First-principles data

1. monoclinic KO3Cl (No. 11), +0.75% shear strain between [100] and [010]: r2SCAN0 calculated energy gap 8.23 eV [expt.: unstrained KO3Cl (P21/m): band gap 8.0 eV (reflection and photoemission yield spectra)]
2. HfZrN (Cmmm): DFT-PBE cell volume per atom 15.9 A^3/atom